DFT results

| compound | symmetry | system | method | remark | result | observed |
|---|---|---|---|---|---|---|
| 1T-TaS2 | P-3m1 | -2% uniaxial strain along [11-20] | HSE06+D3(BJ) | - | average DOS within approximately ±0.2 eV of the Fermi level 0.383 states/eV per atom; mean carrier speed at the Fermi energy 6.824 10⁵ m/s | - |
| cubic antiperovskite Ca$_{3}$SnO | - | -1.5% strain applied along the [111] axis | DFT (LDA) | - | strain-induced change in total energy 2.101 meV atom⁻¹; uniaxial normal stress (compression negative) -2.045 GPa | - |
| trigonal KSc$_{2}$Cl$_{6}$ | P$\bar{3}$1m | - | optPBE-vdW | doubtful: it includes the strain energy of another functional's geometry | formation energy per atom -2.27 eV atom⁻¹ | - |
| AgC4N3 | Ima2 | - | DSH | - | calculated direct band gap 6.108 eV | - |
| PdTe2 | P-3m1 | +3% biaxial strain in the (10-10) plane | PET-OMat-S (machine-learned potential) | - | cell volume per atom 26.3 Å^3/atom | unstrained PdTe2 (P-3m1): volume 23.90 Å³/atom (113 K, diffraction) |
| cubic PtSbS | P2$_{1}$3 | under an applied pressure of 2 GPa | DFT-PBEsol | - | cell volume per atom 19.3 Å^3/atom | - |
| monoclinic Mg$_{2}$Pb$_{5}$S$_{5}$Se$_{2}$ | Cm | - | DFT (r2SCAN) | - | lattice constant a 18.13 Å; cell parameter along the b axis 4.087 Å; unit-cell edge length c 10.07 Å; calculated density 6.683 g/cm³; average nearest-neighbor distance 2.758 Å; conventional-cell β 110.9 deg | - |
| tetragonal Fe$_{2}$GaSi | P4/mmm | - | DFT (r2SCAN) | - | cell volume per atom 10.9 Å^3/atom | - |
| hexagonal Li$_{4}$IrAuIn$_{2}$ | P$\bar{6}$m2 | - | r2SCAN+SOC | - | formation energy per atom -0.32 eV atom⁻¹ | - |
| monoclinic C$_{7}$H$_{3}$F$_{2}$P | P2$_{1}$/m | - | G0W0+BSE | - | binding energy of the lowest Q = 0 exciton 1.760 eV; E$_{opt}$ (first bright exciton) 3.758 eV; n$_{BSE}$(589 nm) 1.813 | - |
| trigonal Ca$_{3}$HfTiMnO$_{9}$ | P3m1 | - | DFT-PBEsol | doubtful | average electron effective mass 0.69 mₑ | - |
| tetragonal InBi | P4/mmm | under an applied pressure of 2 GPa | DFT-PBEsol | doubtful | mean carrier speed at the Fermi energy 8.927 10⁵ m/s | - |
| trigonal K$_{2}$CaMnV$_{2}$O$_{8}$ | P$\bar{3}$m1 | - | DFT-PBEsol | - | average electron effective mass 1.73 mₑ | - |
| C3H20N4S10 | Fmm2 | - | HSE06+D3 | - | lattice constant a 8.131 Å; cell parameter along the b axis 20.11 Å; unit-cell edge length c 12.59 Å; calculated density 1.397 g/cm³; average nearest-neighbor distance 1.274 Å | - |
| hexagonal MgBi | P6$_{3}$/mmc | - | DFT (r2SCAN) | doubtful | average DOS within approximately ±0.2 eV of the Fermi level 0.572 states/eV per atom | - |
| monoclinic BiSb$_{3}$S$_{2}$Se$_{2}$Te$_{2}$ | Pm | -2.4% strain applied along the [100] axis | r2SCAN+D3(BJ) | - | calculated band-gap energy 0.44 eV | - |
| orthorhombic EuZnIn | Imm2 | -0.8% equibiaxial strain in (001) | DFT-PBEsol | - | cell volume per atom 23.6 Å^3/atom | - |
| rhombohedral Ga$_{3}$AlBP$_{5}$ | R3m | - | r2SCANh | - | cell volume per atom 18.6 Å^3/atom | - |
| trigonal Zr$_{3}$TaGe$_{2}$ | P$\bar{3}$m1 | - | HSE12 | - | calculated band-gap energy 0.00 eV | - |
| Mn2NiPdAl4 | Pmmm | +4.5% biaxial strain in the (001) plane | DFT (r2SCAN) | - | calculated band-gap energy 0.00 eV | - |
| rhombohedral GeSb$_{2}$Se$_{2}$Te$_{2}$ | R$\bar{3}$m | - | MACE-MPA-0 (machine-learned potential) | - | cell volume per atom 27.4 Å^3/atom | - |
| orthorhombic Ca$_{2}$MnSe$_{3}$ | Cmcm | ↑↓↑↓ spin stacking of (001) planes | BLYP | - | largest atomic spin magnetic moment 4.163 μB | - |
| trigonal MoMnGaC | P$\bar{3}$m1 | - | HISS | doubtful | cell volume per atom 12.8 Å^3/atom | - |
| monoclinic CsPH | C2/m | same cell size and shape as CsAsH | hybrid DFT (HSE06) | - | calculated band-gap energy 1.40 eV | - |